Simulation summary

trigonal MgZn2O3 in P-3m1, neutral Zn on the Mg site (Zn_Mg), calculated in a cell of 48 atoms
functional: PBE0
calculated width of the largest electronic gap close to E_F: 4.070 eV
calculated energy gap between occupied and unoccupied states: 4.070 eV
experiment: MgZn2O3 (alloy, P63mc): band gap = 3.99 eV (film, optical transmission)